Computed values

With DFT (PBE), we obtain for InGaO3 [P63/mmc] a hole mass (harmonic mean over directions) of 1.601 m_e.
Calculations on Y5Al2N7 [R-3m] with PET-MAD-S 1.6 (machine-learned potential) (remark: without LO-TO splitting) yield a highest zone-center phonon of 652 cm⁻¹.
Calculations on ordered Hf0.5Ti0.5O2 [P-421m] (uniaxial strain ∥ [100]: +1%) with rev-vdW-DF2 (remark: doubtful) yield an electron effective mass of 3.76 electron masses.
Calculations on K3NiVO4 [Cmcm] with PBE+U yield a magnetic moment of 0.00 μB per atom.
With MACE-MPA-0 (machine-learned potential), we obtain for Ca2BiNbO6 [P4/mmm] (remark: without LO-TO splitting) a highest zone-center phonon of 687 cm⁻¹.
Calculations on ZnSnN2 (zinc tin nitride) [P-6m2] with optB88-vdW yield a density of states within about 0.2 eV of the Fermi level of 0.300 states/eV per atom.
Calculations on zinc-blende boron monophosphide [F-43m] with DFT (PBEsol) yield a bulk modulus of 169 GPa. When it is measured, the bulk modulus is 172 GPa.
Calculations on Ga2AlBN4 [Pmm2] with r2SCAN+D4 yield a calculated band gap of 2.66 eV.
With DFT (PBE), we obtain for Ti3V3C2N4 [C2/m] (-2.4% biaxial strain in the (001) plane) a longest distance from Ti to its first shell of neighbours of 2.193 Å and a strain normal to the (001) plane of 1.393 %.
Calculations on NaLaTi2O6 (sodium lanthanum titanate) [I-42m] ((100) biaxial strain, ε = +1.2%) with SevenNet-l3i5+D3(BJ) (machine-learned potential) yield an energy relative to the unstrained cell of 3.417 meV/atom and a mean in-plane stress, positive in tension of 3.875 GPa.
With HSE06 hybrid DFT, we obtain for In6PAs5 [P3m1] (-1.2% biaxial strain in the (0001) plane) a calculated smallest direct gap of 0.549 eV.
Calculations on Co2Pt5NiSi8 [Cm] (uniaxial strain ∥ [100]: +2%) with r2SCAN meta-GGA yield a volume of 13.8 Å³ per atom.
With DFT-LDA, we obtain for Mo2SSe3 [P3m1] a calculated smallest direct gap of 0.964 eV.
Calculations on ordered Si2.5Ge0.5C2 [R3m] (pressurized to 2.5 GPa) with DFT (PBE) yield a calculated band gap of 0.00 eV.
Calculations on beta-FeB [Pnma] (+1.2% biaxial strain in the (001) plane) with DFT (PBE) yield a lattice constant a of 5.475 Å, a lattice constant b of 2.982 Å, a lattice constant c of 3.960 Å, a density of 6.849 g/cm³, a mean distance to the nearest neighbour of 1.965 Å and a shortest distance from B to its first shell of neighbours of 1.802 Å. In experiments on FeB (Pnma), a = 5.501, b = 2.948, c = 4.06 Å (powder X-ray diffraction, on the paper's own axes). In experiments on unstrained FeB (orthorhombic, Pnma), the density is 6.73 g/cm³ (theoretical density).
Calculations on B2NAs [P-4m2] (uniaxial strain ∥ [001]: -0.5%) with GFN1-xTB (tight binding) yield an energy relative to the unstrained cell of 0.252 meV/atom and a uniaxial stress, positive in tension of -1.703 GPa.
Calculations on Pb11Bi [Pmm2] (uniaxial [001] strain of +1.6%, laterally clamped) with optB88-vdW (remark: doubtful) yield a density of states within about 0.4 eV of the Fermi level of 0.531 states/eV per atom.
With vdW-DF-C09, we obtain for SrHgBr3 [R3c] a lowest optical phonon at the zone centre (negative if imaginary) of -104.1 cm⁻¹.
With DFT (PBEsol), we obtain for RuCo [C2/m] a calculated band gap of 0.00 eV.
Calculations on SrPbAsI [Pmm2] (pressurized to 1.5 GPa) with DFT-LDA yield a volume of 40.2 Å³ per atom.
Calculations on Co2SiO4 [Fd-3m] (-1% uniaxial strain along [001]) with DFT (PBE) yield a density of 5.156 g/cm³, a mean distance to the nearest neighbour of 1.781 Å, a shortest distance from Co to its first shell of neighbours of 2.082 Å, a longest distance from Co to its first shell of neighbours of 2.106 Å and a mean transverse strain of 0.331 %. When unstrained Co2SiO4 (spinel, Fd-3m) is measured, the density is 5.17 g/cm³.
Calculations on CdNiCl4 [C2/m] with rVV10 yield a formation energy of -1.04 eV per atom.
Calculations on Pt4GeSi3 [Pm] with DFT (PBEsol) yield a volume of 15.2 Å³ per atom.
With PBE+D3(BJ), we obtain for TiSiS4 [P-4m2] (remark: doubtful) a static dielectric constant of 10.1.
With PBE+D3(BJ), we obtain for rock-salt HgO [Fm-3m] (remark: doubtful) a density of states within about 0.2 eV of the Fermi level of 0.258 states/eV per atom.
With SevenNet-l3i5 (machine-learned potential), we obtain for Hg2PBr [R3m] an elastic constant C44 of 1.41 GPa.
With DFT (PBE), we obtain for PtCuAlAs [Pmn21] a density of 9.389 g/cm³, a mean distance to the nearest neighbour of 2.478 Å, a lattice constant a of 3.650 Å, a lattice constant b of 6.052 Å, a lattice constant c of 5.774 Å and a mean distance from the Cu site to its 10 nearest neighbours of 2.737 Å.
With DFT (PBE), we obtain for TiZn2 [Fd-3m] (starting from the Fd-3m phase) (remark: doubtful: it includes the strain energy of another functional's geometry) a formation energy of -0.18 eV per atom.
Calculations on Ta2Nb4Se15 [Cm] with r2SCAN meta-GGA (remark: doubtful: the gap is so narrow that the bands may be inverted) yield an electron effective mass of 0.60 electron masses.
With DFT-LDA, we obtain for MgSiN2 [P3m1] an elastic constant C33 of 334.6 GPa, an elastic constant C44 of 57.64 GPa, a Poisson's ratio (Hill average) of 0.277, a longitudinal speed of sound in a polycrystal of 9.354 km/s, a transverse speed of sound in a polycrystal of 5.191 km/s and an elastic Debye temperature of 781.6 K. In experiments on MgSiN2 (Pna21), the Poisson's ratio is 0.246 (powder), the longitudinal speed of sound is 10.33 km/s (polycrystal), the transverse speed of sound is 5.99 km/s (polycrystal) and the Debye temperature is 900 K (polycrystal, from elastic constants).
With HSE03, we obtain for LiVNbO4 [P4322] (remark: not the ground state) a magnetic moment of 0.43 μB per atom.
With r2SCAN meta-GGA, we obtain for Pt2Pd3RuSi3 [Pm] a lattice constant a of 6.147 Å, a lattice constant b of 3.685 Å, a lattice constant c of 6.191 Å, a density of 11.41 g/cm³, a mean distance to the nearest neighbour of 2.410 Å and a β of the conventional cell of 111.8 °.